Simulation summary

Au2RbPTe4 in I222; WC; V/N 32.4 Å^3/atom
RbTaF6 in Fm-3m; GGA-PBEsol; V/N 26.1 Å^3/atom
RaB2H6 in R3m; r²SCAN+SOC; V/N 11.9 Å^3/atom
Ti6Nb2VZn3 in Cmmm, +2.4% biaxial strain in the (001) plane; HSE; V/N 16.4 Å^3/atom
zinc blende aluminium arsenide, under 6 GPa; LDA; V/N 20.9 Å^3/atom [experiment: AlAs (F-43m) at ambient pressure: volume = 22.67 Å³/atom (diffraction)]
BiIn4Sb3S4 in P1; r²SCAN+D3(BJ); V/N 29.7 Å^3/atom
Cd3Mg2S3Te2 in R3m, +0.8% uniaxial strain parallel to [11-20]; r²SCAN; V/N 28.3 Å^3/atom
NbZrSb in I4/mmm; HSE; V/N 20.9 Å^3/atom
PtPd2Fe in Fmmm; MACE-MPA-0 (machine-learned potential); V/N 14.8 Å^3/atom
Cs2CoRhS4 in Imm2; PET-OMat-S (machine-learned potential) (remark: doubtful: it relaxed to a cell whose proportions differ from the given one's by over 8%); V/N 29.3 Å^3/atom
HfMgN2 in P3m1; HSE; V/N 12.4 Å^3/atom
Ta7Mo in P4/mmm; GGA-PBEsol; V/N 17.3 Å^3/atom
Zr2SSeTe2 in P3m1, under 1 GPa; rVV10; V/N 27.2 Å^3/atom
KSe8 in I-4m2; rev-vdW-DF2 (remark: doubtful: it relaxed to a cell whose proportions differ from the given one's by over 8%); V/N 33.4 Å^3/atom
cesium monoxide in P-3m1; r²SCAN+rVV10; V/N 32.8 Å^3/atom [experiment: Cs2O (R-3m): volume = 33.10 Å³/atom (diffraction)]
zinc silicon nitride in I-42d; GGA-PBEsol; V/N 10.2 Å^3/atom
double perovskite strontium aluminum tantalate in Fm-3m, +1.2% uniaxial strain parallel to [001]; BEEF-vdW; V/N 12.3 Å^3/atom
VZrSi in P4/nmm; SCAN; V/N 16.2 Å^3/atom [experiment: volume = 16.41 Å³/atom (diffraction)]
Bi2OS2 in P4/nmm, (110)-plane biaxial strain: -3%; r²SCAN+D3(BJ); V/N 20.6 Å^3/atom
Mo3S3Se2Te in P3m1, +1.6% uniaxial strain parallel to [1-100]; BEEF-vdW; V/N 21.8 Å^3/atom
SrAlZn2Si2 in P-3m1; r²SCAN; V/N 19.2 Å^3/atom
Ga2AuAgTe4 in P1; HSE (remark: doubtful: it relaxed to a cell whose proportions differ from the given one's by over 8%); V/N 31.5 Å^3/atom
TaNiP in P63/mmc; GGA-PBEsol; V/N 13.1 Å^3/atom
V4CN in P-3m1; r²SCAN+SOC; V/N 10.6 Å^3/atom